a learned potential, harmonic, on a structure that the potential relaxed and DFT didn't run on PdNi2Sb (I4/mmm, #139) finished: lowest zone-center optical phonon frequency (MLIP, imaginary shown as negative) = 85 cm^-1, highest Γ-point phonon frequency without LO-TO splitting (machine-learning potential) = 243 cm^-1, minimum phonon frequency over cell-doubling q-points with a machine-learned interatomic potential (negative values denote imaginary frequencies) = -24 cm^-1, MLIP minimum phonon frequency ω_min (negative if imaginary, otherwise 0) = -24 cm^-1, highest phonon frequency from a machine-learned interatomic potential = 250 cm^-1
a learned potential, harmonic, on a structure that the potential relaxed and DFT didn't run on Be2Ti2C3 (R-3m, #166) finished: lowest zone-center optical phonon frequency (MLIP, imaginary shown as negative) = 142 cm^-1, highest Γ-point phonon frequency without LO-TO splitting (machine-learning potential) = 816 cm^-1, minimum phonon frequency over cell-doubling q-points with a machine-learned interatomic potential (negative values denote imaginary frequencies) = 75 cm^-1, MLIP minimum phonon frequency ω_min (negative if imaginary, otherwise 0) = 0 cm^-1, highest phonon frequency from a machine-learned interatomic potential = 896 cm^-1, ⟨ω_ph⟩ (ML potential) = 526 cm^-1
a learned potential, harmonic, on a structure that the potential relaxed and DFT didn't run on MoTe2 (molybdenum ditelluride) (P63/mmc, #194), at: M finished: lowest zone-center optical phonon frequency (MLIP, imaginary shown as negative) = 27 cm^-1, highest Γ-point phonon frequency without LO-TO splitting (machine-learning potential) = 294 cm^-1, minimum phonon frequency over cell-doubling q-points with a machine-learned interatomic potential (negative values denote imaginary frequencies) = 19 cm^-1, MLIP minimum phonon frequency ω_min (negative if imaginary, otherwise 0) = 0 cm^-1, highest phonon frequency from a machine-learned interatomic potential = 294 cm^-1, ⟨ω_ph⟩ (ML potential) = 161 cm^-1; vs expt.: highest zone-centre phonon 290 cm⁻¹ (micro-Raman)
a learned potential, harmonic, on a structure that the potential relaxed and DFT didn't run on Ba3Al2TiB2O10F2 (Amm2) finished: lowest zone-center optical phonon frequency (MLIP, imaginary shown as negative) = 83 cm^-1, highest Γ-point phonon frequency without LO-TO splitting (machine-learning potential) = 1342 cm^-1, minimum phonon frequency over cell-doubling q-points with a machine-learned interatomic potential (negative values denote imaginary frequencies) = 43 cm^-1, MLIP minimum phonon frequency ω_min (negative if imaginary, otherwise 0) = 0 cm^-1, highest phonon frequency from a machine-learned interatomic potential = 1391 cm^-1, ⟨ω_ph⟩ (ML potential) = 427 cm^-1
a learned potential, harmonic, on a structure that the potential relaxed and DFT didn't run on SrNi3Sb3 (R-3c), element: Sr finished: lowest zone-center optical phonon frequency (MLIP, imaginary shown as negative) = 51 cm^-1, highest Γ-point phonon frequency without LO-TO splitting (machine-learning potential) = 258 cm^-1, minimum phonon frequency over cell-doubling q-points with a machine-learned interatomic potential (negative values denote imaginary frequencies) = 26 cm^-1, MLIP minimum phonon frequency ω_min (negative if imaginary, otherwise 0) = 0 cm^-1, highest phonon frequency from a machine-learned interatomic potential = 261 cm^-1, ⟨ω_ph⟩ (ML potential) = 136 cm^-1
a learned potential, harmonic, on a structure that the potential relaxed and DFT didn't run on IrScGe (Pnma, #62), element: Ge finished: lowest zone-center optical phonon frequency (MLIP, imaginary shown as negative) = 87 cm^-1, highest Γ-point phonon frequency without LO-TO splitting (machine-learning potential) = 304 cm^-1, minimum phonon frequency over cell-doubling q-points with a machine-learned interatomic potential (negative values denote imaginary frequencies) = 59 cm^-1, MLIP minimum phonon frequency ω_min (negative if imaginary, otherwise 0) = 0 cm^-1, highest phonon frequency from a machine-learned interatomic potential = 322 cm^-1, ⟨ω_ph⟩ (ML potential) = 185 cm^-1
a learned potential, harmonic, on a structure that the potential relaxed and DFT didn't run on Al2BiLaO6 (R3, #146) finished: lowest zone-center optical phonon frequency (MLIP, imaginary shown as negative) = 70 cm^-1, highest Γ-point phonon frequency without LO-TO splitting (machine-learning potential) = 775 cm^-1, minimum phonon frequency over cell-doubling q-points with a machine-learned interatomic potential (negative values denote imaginary frequencies) = 59 cm^-1, MLIP minimum phonon frequency ω_min (negative if imaginary, otherwise 0) = 0 cm^-1, highest phonon frequency from a machine-learned interatomic potential = 778 cm^-1, ⟨ω_ph⟩ (ML potential) = 374 cm^-1
a learned potential, harmonic, on a structure that the potential relaxed and DFT didn't run on Ru2YSiC (Cmcm, #63) finished: lowest zone-center optical phonon frequency (MLIP, imaginary shown as negative) = 118 cm^-1, highest Γ-point phonon frequency without LO-TO splitting (machine-learning potential) = 887 cm^-1, minimum phonon frequency over cell-doubling q-points with a machine-learned interatomic potential (negative values denote imaginary frequencies) = 69 cm^-1, MLIP minimum phonon frequency ω_min (negative if imaginary, otherwise 0) = 0 cm^-1, highest phonon frequency from a machine-learned interatomic potential = 897 cm^-1, ⟨ω_ph⟩ (ML potential) = 286 cm^-1
a learned potential, harmonic, on a structure that the potential relaxed and DFT didn't run on Pt12Si5B (P-62m), element: B finished: lowest zone-center optical phonon frequency (MLIP, imaginary shown as negative) = 12 cm^-1, highest Γ-point phonon frequency without LO-TO splitting (machine-learning potential) = 400 cm^-1, minimum phonon frequency over cell-doubling q-points with a machine-learned interatomic potential (negative values denote imaginary frequencies) = -14 cm^-1, MLIP minimum phonon frequency ω_min (negative if imaginary, otherwise 0) = -29 cm^-1, highest phonon frequency from a machine-learned interatomic potential = 417 cm^-1
a learned potential, harmonic, on a structure that the potential relaxed and DFT didn't run on SnTiF6 (Cc, #9) finished: lowest zone-center optical phonon frequency (MLIP, imaginary shown as negative) = -6 cm^-1, highest Γ-point phonon frequency without LO-TO splitting (machine-learning potential) = 726 cm^-1, minimum phonon frequency over cell-doubling q-points with a machine-learned interatomic potential (negative values denote imaginary frequencies) = 31 cm^-1, highest phonon frequency from a machine-learned interatomic potential = 747 cm^-1
a learned potential, harmonic, on a structure that the potential relaxed and DFT didn't run on Ni2P2O7 (nickel(II) pyrophosphate) (Fdd2, #43) finished: lowest zone-center optical phonon frequency (MLIP, imaginary shown as negative) = 39 cm^-1, highest Γ-point phonon frequency without LO-TO splitting (machine-learning potential) = 1192 cm^-1, minimum phonon frequency over cell-doubling q-points with a machine-learned interatomic potential (negative values denote imaginary frequencies) = 41 cm^-1, highest phonon frequency from a machine-learned interatomic potential = 1248 cm^-1
a learned potential, harmonic, on a structure that the potential relaxed and DFT didn't run on CrNbO4 (chromium niobate) (I-4m2, #119) finished: lowest zone-center optical phonon frequency (MLIP, imaginary shown as negative) = 83 cm^-1, highest Γ-point phonon frequency without LO-TO splitting (machine-learning potential) = 651 cm^-1, minimum phonon frequency over cell-doubling q-points with a machine-learned interatomic potential (negative values denote imaginary frequencies) = 30 cm^-1, MLIP minimum phonon frequency ω_min (negative if imaginary, otherwise 0) = 0 cm^-1, highest phonon frequency from a machine-learned interatomic potential = 905 cm^-1, ⟨ω_ph⟩ (ML potential) = 398 cm^-1
a learned potential, harmonic, on a structure that the potential relaxed and DFT didn't run on BiAsO3 (Pna21) finished: lowest zone-center optical phonon frequency (MLIP, imaginary shown as negative) = 27 cm^-1, highest Γ-point phonon frequency without LO-TO splitting (machine-learning potential) = 760 cm^-1, minimum phonon frequency over cell-doubling q-points with a machine-learned interatomic potential (negative values denote imaginary frequencies) = 18 cm^-1, MLIP minimum phonon frequency ω_min (negative if imaginary, otherwise 0) = 0 cm^-1, highest phonon frequency from a machine-learned interatomic potential = 783 cm^-1, ⟨ω_ph⟩ (ML potential) = 323 cm^-1
a learned potential, harmonic, on a structure that the potential relaxed and DFT didn't run on Na2MgMnF6 (Pca21) finished: lowest zone-center optical phonon frequency (MLIP, imaginary shown as negative) = 59 cm^-1, highest Γ-point phonon frequency without LO-TO splitting (machine-learning potential) = 524 cm^-1, minimum phonon frequency over cell-doubling q-points with a machine-learned interatomic potential (negative values denote imaginary frequencies) = 45 cm^-1, MLIP minimum phonon frequency ω_min (negative if imaginary, otherwise 0) = 0 cm^-1, highest phonon frequency from a machine-learned interatomic potential = 546 cm^-1, ⟨ω_ph⟩ (ML potential) = 259 cm^-1
a learned potential, harmonic, on a structure that the potential relaxed and DFT didn't run on Si5As6H2 (I-43m, #217) finished: lowest zone-center optical phonon frequency (MLIP, imaginary shown as negative) = 55 cm^-1, highest Γ-point phonon frequency without LO-TO splitting (machine-learning potential) = 2186 cm^-1, minimum phonon frequency over cell-doubling q-points with a machine-learned interatomic potential (negative values denote imaginary frequencies) = 34 cm^-1, MLIP minimum phonon frequency ω_min (negative if imaginary, otherwise 0) = 0 cm^-1, highest phonon frequency from a machine-learned interatomic potential = 2188 cm^-1, ⟨ω_ph⟩ (ML potential) = 378 cm^-1
a learned potential, harmonic, on a structure that the potential relaxed and DFT didn't run on BeTi (Pm-3m, #221) finished: lowest zone-center optical phonon frequency (MLIP, imaginary shown as negative) = 477 cm^-1, highest Γ-point phonon frequency without LO-TO splitting (machine-learning potential) = 477 cm^-1, minimum phonon frequency over cell-doubling q-points with a machine-learned interatomic potential (negative values denote imaginary frequencies) = 127 cm^-1, MLIP minimum phonon frequency ω_min (negative if imaginary, otherwise 0) = 0 cm^-1, highest phonon frequency from a machine-learned interatomic potential = 530 cm^-1, ⟨ω_ph⟩ (ML potential) = 340 cm^-1
a learned potential, harmonic, on a structure that the potential relaxed and DFT didn't run on SrNaAsO4 (P31c, #159) finished: lowest zone-center optical phonon frequency (MLIP, imaginary shown as negative) = 26 cm^-1, highest Γ-point phonon frequency without LO-TO splitting (machine-learning potential) = 899 cm^-1, minimum phonon frequency over cell-doubling q-points with a machine-learned interatomic potential (negative values denote imaginary frequencies) = 13 cm^-1, MLIP minimum phonon frequency ω_min (negative if imaginary, otherwise 0) = 0 cm^-1, highest phonon frequency from a machine-learned interatomic potential = 915 cm^-1, ⟨ω_ph⟩ (ML potential) = 353 cm^-1
a learned potential, harmonic, on a structure that the potential relaxed and DFT didn't run on Na2N (Imm2, #44) finished: lowest zone-center optical phonon frequency (MLIP, imaginary shown as negative) = -20 cm^-1, highest Γ-point phonon frequency without LO-TO splitting (machine-learning potential) = 1924 cm^-1, minimum phonon frequency over cell-doubling q-points with a machine-learned interatomic potential (negative values denote imaginary frequencies) = -136 cm^-1, MLIP minimum phonon frequency ω_min (negative if imaginary, otherwise 0) = -136 cm^-1, highest phonon frequency from a machine-learned interatomic potential = 1928 cm^-1
a learned potential, harmonic, on a structure that the potential relaxed and DFT didn't run on W2B (ditungsten boride) (I4/mcm, #140) finished: lowest zone-center optical phonon frequency (MLIP, imaginary shown as negative) = -52 cm^-1, highest Γ-point phonon frequency without LO-TO splitting (machine-learning potential) = 581 cm^-1, minimum phonon frequency over cell-doubling q-points with a machine-learned interatomic potential (negative values denote imaginary frequencies) = 102 cm^-1, MLIP minimum phonon frequency ω_min (negative if imaginary, otherwise 0) = -52 cm^-1, highest phonon frequency from a machine-learned interatomic potential = 581 cm^-1
a learned potential, harmonic, on a structure that the potential relaxed and DFT didn't run on Pt4TiZr2Hf (Cm, #8) finished: lowest zone-center optical phonon frequency (MLIP, imaginary shown as negative) = -11 cm^-1, highest Γ-point phonon frequency without LO-TO splitting (machine-learning potential) = 233 cm^-1, minimum phonon frequency over cell-doubling q-points with a machine-learned interatomic potential (negative values denote imaginary frequencies) = -14 cm^-1, MLIP minimum phonon frequency ω_min (negative if imaginary, otherwise 0) = -15 cm^-1, highest phonon frequency from a machine-learned interatomic potential = 246 cm^-1
a learned potential, harmonic, on a structure that the potential relaxed and DFT didn't run on chalcopyrite lithium indium telluride finished: lowest zone-center optical phonon frequency (MLIP, imaginary shown as negative) = 45 cm^-1, highest Γ-point phonon frequency without LO-TO splitting (machine-learning potential) = 342 cm^-1, minimum phonon frequency over cell-doubling q-points with a machine-learned interatomic potential (negative values denote imaginary frequencies) = 29 cm^-1, MLIP minimum phonon frequency ω_min (negative if imaginary, otherwise 0) = 0 cm^-1, highest phonon frequency from a machine-learned interatomic potential = 344 cm^-1, ⟨ω_ph⟩ (ML potential) = 159 cm^-1
a learned potential, harmonic, on a structure that the potential relaxed and DFT didn't run on Fe2PbO4 (Pnma, #62) finished: lowest zone-center optical phonon frequency (MLIP, imaginary shown as negative) = 34 cm^-1, highest Γ-point phonon frequency without LO-TO splitting (machine-learning potential) = 602 cm^-1, minimum phonon frequency over cell-doubling q-points with a machine-learned interatomic potential (negative values denote imaginary frequencies) = 30 cm^-1, MLIP minimum phonon frequency ω_min (negative if imaginary, otherwise 0) = 0 cm^-1, highest phonon frequency from a machine-learned interatomic potential = 602 cm^-1, ⟨ω_ph⟩ (ML potential) = 296 cm^-1
a learned potential, harmonic, on a structure that the potential relaxed and DFT didn't run on Al2TiO5 (aluminium titanate) (P-1, #2) finished: lowest zone-center optical phonon frequency (MLIP, imaginary shown as negative) = 105 cm^-1, highest Γ-point phonon frequency without LO-TO splitting (machine-learning potential) = 922 cm^-1, minimum phonon frequency over cell-doubling q-points with a machine-learned interatomic potential (negative values denote imaginary frequencies) = 58 cm^-1, MLIP minimum phonon frequency ω_min (negative if imaginary, otherwise 0) = 0 cm^-1, highest phonon frequency from a machine-learned interatomic potential = 987 cm^-1, ⟨ω_ph⟩ (ML potential) = 468 cm^-1
a learned potential, harmonic, on a structure that the potential relaxed and DFT didn't run on Zr6BeI12 (R-3, #148), element: Be finished: lowest zone-center optical phonon frequency (MLIP, imaginary shown as negative) = 47 cm^-1, highest Γ-point phonon frequency without LO-TO splitting (machine-learning potential) = 632 cm^-1, minimum phonon frequency over cell-doubling q-points with a machine-learned interatomic potential (negative values denote imaginary frequencies) = 29 cm^-1, MLIP minimum phonon frequency ω_min (negative if imaginary, otherwise 0) = 0 cm^-1, highest phonon frequency from a machine-learned interatomic potential = 634 cm^-1, ⟨ω_ph⟩ (ML potential) = 143 cm^-1
a learned potential, harmonic, on a structure that the potential relaxed and DFT didn't run on Au6RhLi4Ge6 (Im-3m, #229) finished: lowest zone-center optical phonon frequency (MLIP, imaginary shown as negative) = -19 cm^-1, highest Γ-point phonon frequency without LO-TO splitting (machine-learning potential) = 303 cm^-1, minimum phonon frequency over cell-doubling q-points with a machine-learned interatomic potential (negative values denote imaginary frequencies) = 33 cm^-1, MLIP minimum phonon frequency ω_min (negative if imaginary, otherwise 0) = -19 cm^-1, highest phonon frequency from a machine-learned interatomic potential = 303 cm^-1
PET-MAD, harmonic, on a structure that the potential relaxed and DFT didn't run on KHg2F5 (P21/c), element: F finished: lowest zone-center optical phonon frequency (MLIP, imaginary shown as negative) = 43 cm^-1, highest Γ-point phonon frequency without LO-TO splitting (machine-learning potential) = 374 cm^-1, minimum phonon frequency over cell-doubling q-points with a machine-learned interatomic potential (negative values denote imaginary frequencies) = 25 cm^-1, MLIP minimum phonon frequency ω_min (negative if imaginary, otherwise 0) = 0 cm^-1, highest phonon frequency from a machine-learned interatomic potential = 381 cm^-1, ⟨ω_ph⟩ (ML potential) = 179 cm^-1
a learned potential, harmonic, on a structure that the potential relaxed and DFT didn't run on PdCl2 (palladium chloride) (Pbam, #55) finished: lowest zone-center optical phonon frequency (MLIP, imaginary shown as negative) = -9 cm^-1, highest Γ-point phonon frequency without LO-TO splitting (machine-learning potential) = 359 cm^-1, minimum phonon frequency over cell-doubling q-points with a machine-learned interatomic potential (negative values denote imaginary frequencies) = -9 cm^-1, highest phonon frequency from a machine-learned interatomic potential = 375 cm^-1
a learned potential, harmonic, on a structure that the potential relaxed and DFT didn't run on Fe2TiO5 (ferric titanate) (C2/c, #15) finished: lowest zone-center optical phonon frequency (MLIP, imaginary shown as negative) = 85 cm^-1, highest Γ-point phonon frequency without LO-TO splitting (machine-learning potential) = 763 cm^-1, minimum phonon frequency over cell-doubling q-points with a machine-learned interatomic potential (negative values denote imaginary frequencies) = 61 cm^-1, MLIP minimum phonon frequency ω_min (negative if imaginary, otherwise 0) = 0 cm^-1, highest phonon frequency from a machine-learned interatomic potential = 773 cm^-1, ⟨ω_ph⟩ (ML potential) = 373 cm^-1
a learned potential, harmonic, on a structure that the potential relaxed and DFT didn't run on B4 magnesia finished: lowest zone-center optical phonon frequency (MLIP, imaginary shown as negative) = 203 cm^-1, highest Γ-point phonon frequency without LO-TO splitting (machine-learning potential) = 550 cm^-1, minimum phonon frequency over cell-doubling q-points with a machine-learned interatomic potential (negative values denote imaginary frequencies) = 146 cm^-1, MLIP minimum phonon frequency ω_min (negative if imaginary, otherwise 0) = 0 cm^-1, highest phonon frequency from a machine-learned interatomic potential = 770 cm^-1, ⟨ω_ph⟩ (ML potential) = 414 cm^-1; vs expt.: MgO (rocksalt, Fm-3m): highest zone-centre phonon 401 cm⁻¹ (powder, IR absorption)
a learned potential, harmonic, on a structure that the potential relaxed and DFT didn't run on Zr3B4Se (P-6m2, #187) finished: lowest zone-center optical phonon frequency (MLIP, imaginary shown as negative) = 156 cm^-1, highest Γ-point phonon frequency without LO-TO splitting (machine-learning potential) = 700 cm^-1, minimum phonon frequency over cell-doubling q-points with a machine-learned interatomic potential (negative values denote imaginary frequencies) = 83 cm^-1, MLIP minimum phonon frequency ω_min (negative if imaginary, otherwise 0) = 0 cm^-1, highest phonon frequency from a machine-learned interatomic potential = 718 cm^-1, ⟨ω_ph⟩ (ML potential) = 396 cm^-1
a learned potential, harmonic, on a structure that the potential relaxed and DFT didn't run on TiIn2Se5 (P-1, #2) finished: lowest zone-center optical phonon frequency (MLIP, imaginary shown as negative) = 36 cm^-1, highest Γ-point phonon frequency without LO-TO splitting (machine-learning potential) = 285 cm^-1, minimum phonon frequency over cell-doubling q-points with a machine-learned interatomic potential (negative values denote imaginary frequencies) = 22 cm^-1, MLIP minimum phonon frequency ω_min (negative if imaginary, otherwise 0) = 0 cm^-1, highest phonon frequency from a machine-learned interatomic potential = 306 cm^-1, ⟨ω_ph⟩ (ML potential) = 140 cm^-1
a learned potential, harmonic, on a structure that the potential relaxed and DFT didn't run on BSF7 (P213, #198) finished: lowest zone-center optical phonon frequency (MLIP, imaginary shown as negative) = -13 cm^-1, highest Γ-point phonon frequency without LO-TO splitting (machine-learning potential) = 1174 cm^-1, minimum phonon frequency over cell-doubling q-points with a machine-learned interatomic potential (negative values denote imaginary frequencies) = -9 cm^-1, highest phonon frequency from a machine-learned interatomic potential = 1193 cm^-1